Computed values

| formula | symmetry | system | method | remark | theoretical band gap [eV] | measured |
|---|---|---|---|---|---|---|
| CuAu-ordered Al0.5Ga0.5N | P-4m2 | - | HSE06@PBE | - | 4.17 | - |
| Sb4SSeTe4 | Pm | 2D form, 2 layers | PBE+D3(BJ) | - | 0.37 | - |
| HfSTe | P6_3mc | 2D form, 1 layer | PBE | doubtful: the gap is so narrow that the bands may be crossed or inverted | 0.06 | - |
| Ta2ZrC3 | Immm | - | AM05 | - | 0.00 | - |
| WMoO6 | Pm | sheet, 2 layers | PBE | - | 0.66 | - |
| PbO | P4/nmm | 2D form, 2 layers | rVV10 | - | 1.90 | bulk PbO (tetragonal, P4/nmm): band gap 1.9 eV (indirect) |
| antifluorite K2Se | - | - | RPBE | - | 2.36 | - |
| WS2 | P63/mmc | - | r2SCAN+rVV10 | - | 1.14 | band gap 1.38 eV |
| GaAlAsSb | R3m | (11-20) surface, 8.5 Å film | HSE06 | - | 1.54 | - |
| Au | Im-3m | (001) surface, 8.3 Å film | r²SCAN | - | 0.00 | bulk Au (Fm-3m): band gap 0 eV (a metal, no gap) |
| Co | - | slab cut parallel to the (111) plane, about 8 Å thick | AM05 | - | 0.00 | - |
| GaP | - | - | AM05 | - | 1.60 | band gap 2.26 eV (approximate) |
| NbScO4 | Pc | - | GW (G₀W₀@PBE) | - | 4.04 | NbScO4 (P2/c): optical gap 4.8 eV (from a fit with excitons, not a Tauc plot, at room temperature, by diffuse reflectance, on a powder) |
| ZnSrPF | P4/nmm | - | vdW-DF2 | - | 0.90 | - |
| ordered Mg0.25Cd0.75O(010) surface | Amm2 | 13.0 Å film | PBE0@PBE | - | 2.28 | - |
| chalcopyrite SnZnAs2(110) surface | I-42d | 6.2 Å film | HSE06 | - | 0.60 | bulk SnZnAs2 (chalcopyrite, I-42d): band gap 0.73 eV (300 K) |
| CrB | - | (001) film, about 9 Å thick, with Mo for the outermost Cr | optB86b-vdW | - | 0.00 | - |
| Al2NP | P-4m2 | - | PBE0@PBE | - | 2.75 | - |
| ordered Ge0.5Si0.5O2(001) surface | P-42_1m | 11.1 Å film | PBE0@PBE | - | 3.77 | - |
| InScY2N4(100) surface | I4/mmm | 9.5 Å film | PBE0 | - | 1.98 | - |
| Pb2HfTiO6 | P4/mmm | - | PBEsol | - | 2.26 | - |
| LaNaO2(11-20) surface | R-3m | 7.3 Å film | HSE06@PBE | - | 3.72 | - |
| w-BN | P63mc | - | HSE06@PBE | - | 6.58 | BN (hexagonal, P63/mmc): band gap 5.97 eV (single crystal) |
| Ag2S | Pn-3m | - | PBE | - | 1.53 | Ag2S (monoclinic, P21/c): band gap 1.0 eV |